[r2SCAN meta-GGA] CaAl2B2O7 in No. 155, Cd_Al, 1 out of 8: theoretical largest gap near E_F = 4.511 eV, theoretical HOMO-LUMO energy gap ΔE_HL = 0.282 eV
[HSE06+D3(BJ)] Ba2Bi2Se5 in No. 164, As_Se (next to 3 Bi), 1 out of 20 (remark: doubtful): theoretical largest gap near E_F = 0.398 eV
[HSE06 hybrid DFT] Sc2Se3 in No. 15, neutral Vac_Se (site 2 of 2), supercell of 30 atoms (remark: doubtful: the moment doesn't fit the electron count, so bands are partly filled on this k-mesh): theoretical largest gap near E_F = 0.946 eV, theoretical HOMO-LUMO energy gap ΔE_HL = 0.000 eV, total spin moment per cell = 1.25 μ_B, largest on-site spin moment = 0.134 μ_B; vs measured: undoped Sc2Se3 (Fddd): band gap = 2.13 eV
[DFT (PBEsol)] HfSnO4 in No. 31: theoretical largest gap near E_F = 2.284 eV, theoretical HOMO-LUMO energy gap ΔE_HL = 2.284 eV
[HISS] Y2Sc4InN7 in No. 44: theoretical largest gap near E_F = 1.979 eV, theoretical HOMO-LUMO energy gap ΔE_HL = 1.979 eV
[r2SCANh] K4ZnBi2 in No. 20: theoretical largest gap near E_F = 1.185 eV, theoretical HOMO-LUMO energy gap ΔE_HL = 1.185 eV
[mBEEF] cubic MgZrF6, substitutional vanadium on the zirconium site, 1 out of 4: theoretical largest gap near E_F = 3.415 eV, theoretical HOMO-LUMO energy gap ΔE_HL = 0.000 eV
[HSE12] CsCOF3 in No. 14: theoretical largest gap near E_F = 8.283 eV, theoretical HOMO-LUMO energy gap ΔE_HL = 8.283 eV
[HSE12s] B20 RuSi: theoretical largest gap near E_F = 0.768 eV, theoretical HOMO-LUMO energy gap ΔE_HL = 0.768 eV; vs measured: band gap = 0.31 eV (activated resistivity)
[WC] KBrF4 in No. 140, O_F, 1 out of 16: theoretical largest gap near E_F = 2.609 eV, theoretical HOMO-LUMO energy gap ΔE_HL = 0.691 eV
[HSE06 hybrid DFT] RbVN2 in No. 227, As_N, 1 out of 16: theoretical largest gap near E_F = 0.818 eV, theoretical HOMO-LUMO energy gap ΔE_HL = 0.818 eV
[DD-r2SCANH] B4 MgSe, Cr_Mg, 1 out of 24: theoretical largest gap near E_F = 3.213 eV, theoretical HOMO-LUMO energy gap ΔE_HL = 3.213 eV, total spin moment per cell = 4 μ_B, largest on-site spin moment = 3.760 μ_B; vs measured: undoped MgSe (zincblende, F-43m): band gap = 4.0 eV
[PBE0] WMoS2Se2 in P-6m2, V substituting for W (next to 6 S), 1 in 6 (remark: doubtful): theoretical largest gap near E_F = 0.420 eV, total spin moment per cell = 0.500 μ_B, largest on-site spin moment = 1.023 μ_B; vs measured: WMoS2Se2 (alloy, P63/mmc): optical gap = 1.74 eV (nanostructure, UV-Vis absorbance)
[LC-ωPBE+SOC] Zn2Sn2AsSb3 in No. 5, Bi_Sb (site 1 of 2), 1 out of 12: theoretical largest gap near E_F = 4.559 eV, theoretical HOMO-LUMO energy gap ΔE_HL = 4.559 eV
[DD-RSH-CAM] stannite CuZn2InS4 in I-42m, Cd substituting for Zn, 10% Cd (remark: doubtful: the k-mesh, or the interpolation on it, may be too coarse): theoretical largest gap near E_F = 2.679 eV, theoretical HOMO-LUMO energy gap ΔE_HL = 2.679 eV
[DSH] ZnSeO3 in No. 62: theoretical largest gap near E_F = 6.223 eV, theoretical HOMO-LUMO energy gap ΔE_HL = 6.223 eV